TASK predicts that Ti2Os3P2 (R3m) has an electron effective mass of 0.79 electron masses. DFT (r2SCAN) predicts that Ca2CuS3 (Immm) has a density of states within about 0.2 eV of the Fermi level of 0.111 states/eV per atom. Experiment gives La2Ti2SiO9 (C2/m) a volume of 12.42 Å³/atom (diffraction). DFT (r2SCAN) predicts that La2Ti2SiO9 (C2/m) has a volume of 12.5 Å³ per atom. DFT (r2SCAN) predicts that Hg2SSe (I-42d) (remark: doubtful: two programs disagree under PBEsol) has a volume of 27.7 Å³ per atom.